DFT results

revPBE run on Ba₂MnHgS₄ (space group #123), +1.5% [100]/[001] shear strain finished: magnetic moment = 0.53 Bohr magnetons per atom
DFT (PBEsol) run on iron thiochromite (space group #227) finished: magnetic moment = 0.29 Bohr magnetons per atom [observed: net moment 0.269 μB/atom (at 4.2 K, by magnetometry, on a single crystal)]
optB88-vdW run on CrGe2Se3 (space group Immm) finished: magnetic moment = 0.67 Bohr magnetons per atom
rVV10 run on B2 AuMn (space group Pm-3m) (remark: not the ground state) finished: magnetic moment = 2.03 Bohr magnetons per atom
AM05 run on hexagonal Mn₅Si₃ finished: magnetic moment = 1.40 Bohr magnetons per atom
SCAN run on YMn6Sn6 (space group P6/mmm) finished: magnetic moment = 1.37 Bohr magnetons per atom
revPBE run on IrRhCo₂ (space group #156) finished: magnetic moment = 0.86 Bohr magnetons per atom
DFT (PBE) run on MnIrCoNi₅ (space group #47) finished: magnetic moment = 1.06 Bohr magnetons per atom
DFT (PBEsol) run on Ca₃Cu₂FeO₆ (space group #123), +1% (001) biaxial strain finished: magnetic moment = 0.27 Bohr magnetons per atom
PBE+U run on CoNiZn₈O₁₀ (space group #8) finished: magnetic moment = 0.05 Bohr magnetons per atom
DFT (PBE) run on VSnSe₄ (space group #156), at p = 1.5 GPa finished: magnetic moment = 0.19 Bohr magnetons per atom
DFT (PBEsol) run on TiVO₄, freestanding sheet, uniaxial strain of +0.75% in the sheet plane, transverse to the shortest primitive vector finished: magnetic moment = 0.17 Bohr magnetons per atom
DFT (PBEsol) run on BaCoPdAs₂ (space group #119) (remark: not the ground state; doubtful) finished: magnetic moment = 0.28 Bohr magnetons per atom
r2SCAN meta-GGA run on C15 HfFe₂, at the lattice parameters of LuFe₂ finished: magnetic moment = 1.21 Bohr magnetons per atom [observed: unstrained HfFe2 (MgCu2 type, Fd-3m): saturation moment per atom 0.973 μB]
HSE06 hybrid DFT run on LuFe₂O₄ (space group #12), +2% (001) biaxial strain finished: magnetic moment = 0.00 Bohr magnetons per atom [observed: unstrained LuFe2O4 (R-3m): net moment 0.414 μB/atom (a saturated moment, from the magnetisation)]
DFT (PBE) run on AuCrTe₂ (space group #164) finished: magnetic moment = 0.80 Bohr magnetons per atom
r2SCAN meta-GGA run on SrNi₂Ga₂O₇ (space group #15) finished: magnetic moment = 0.00 Bohr magnetons per atom
DFT-LDA run on SbVS₄ (space group #187) finished: magnetic moment = 0.08 Bohr magnetons per atom
r2SCAN meta-GGA run on HfCoNiSi2 (space group F222), I-4m2 order finished: magnetic moment = 0.22 Bohr magnetons per atom
DFT (PBEsol) run on TaNbCo4 (space group R-3m), +4.5% biaxial strain in the (0001) plane, other dimensions held finished: magnetic moment = 0.27 Bohr magnetons per atom
rev-vdW-DF2 run on MoVSe₄ (space group #187), -1.5% (0001) biaxial strain finished: magnetic moment = 0.13 Bohr magnetons per atom
DFT (PBE) run on VMoTe₄ (space group #187), at the lattice parameters of WMoTe₄ finished: magnetic moment = 0.16 Bohr magnetons per atom
DFT-LDA run on Rb2MnF4 (space group I4/mmm), +1.5% biaxial strain in the (001) plane finished: magnetic moment = 0.00 Bohr magnetons per atom
r2SCAN meta-GGA run on LiVF6 (space group P21/c) finished: magnetic moment = 0.00 Bohr magnetons per atom